Benchmark for BaTeO4 (P21/c)

Volume
- lab: 16.71 Å³/atom (295 K, diffraction)
- calculated, HSE06 hybrid DFT: 17.15 Å³/atom
- calculated, GGA-PBEsol: 16.82 Å³/atom
- calculated, r2SCAN meta-GGA: 16.95 Å³/atom
- calculated, SevenNet-l3i5+D3(BJ) (machine-learned potential): 17.23 Å³/atom